[r²SCAN] TaSrNa3O5 [P-1, triclinic]: average volume per atom = 13.4 Å3/atom
[r²SCAN] RbKHfO4 [Pca21, orthorhombic]: average volume per atom = 17.1 Å3/atom
[HSEsol] ZrBaO3 [I4/mcm, tetragonal]: average volume per atom = 14.4 Å3/atom; vs experimental value: ZrBaO3 (Pm-3m): volume 14.73 Å³/atom (diffraction)
[r²SCAN] YLaB2O6 [P-1, triclinic]: average volume per atom = 11.7 Å3/atom
[HSE] Pb2Cs2O3 [P-1, triclinic]: average volume per atom = 34.8 Å3/atom
[r2SCAN+rVV10] LiVO3·H2O [P1]: average volume per atom = 9.5 Å3/atom
[r²SCAN] Cu4ScP2 [P42/mnm, tetragonal]: average volume per atom = 13.2 Å3/atom
[r2SCAN+rVV10] In26MoLiP26 [F-43m, cubic]: average volume per atom = 25.6 Å3/atom
[r²SCAN] BeZn7TeSe7 [P3m1, trigonal]: average volume per atom = 22.8 Å3/atom
[r²SCAN] Ho2Ge2O7 [P41212]: average volume per atom = 12.9 Å3/atom
[GGA-PBEsol] SnAl2Se4 [Cccm, orthorhombic]: average volume per atom = 24.8 Å3/atom
[r²SCAN] W4Ta3C3 [I4/mmm, tetragonal]: average volume per atom = 13.1 Å3/atom
[r2SCAN+rVV10] CaNaCs2H5 [I4mm, tetragonal]: average volume per atom = 22.1 Å3/atom
[r²SCAN] K3Ge13Si4 [Fd-3m]: average volume per atom = 23.2 Å3/atom
[r²SCAN] PbCuSm [P63mc, hexagonal]: average volume per atom = 23.3 Å3/atom
[r²SCAN] IrCa2Si3 [P6/mmm, hexagonal]: average volume per atom = 20.6 Å3/atom
[r²SCAN] Lu2IrAl3 [P63/mmc]: average volume per atom = 18.1 Å3/atom
[r²SCAN] SnHfN2 [R-3m, rhombohedral]: average volume per atom = 14.0 Å3/atom
[r²SCAN] SnPt5CoSc [P4/mmm, tetragonal]: average volume per atom = 15.6 Å3/atom
[r2SCAN+rVV10] Ga2InZnAs3Te [Pc, monoclinic]: average volume per atom = 25.2 Å3/atom
[GGA-PBEsol] V26HfC27 [Fm-3m, cubic]: average volume per atom = 8.8 Å3/atom
[r²SCAN] LiNa3Si3B9 [R-3m, rhombohedral]: average volume per atom = 12.7 Å3/atom
[r²SCAN] WAgO3 [Pm-3m, cubic]: average volume per atom = 11.8 Å3/atom
[r2SCAN+rVV10] CdZn2Sn3N6 [Pna21]: average volume per atom = 14.1 Å3/atom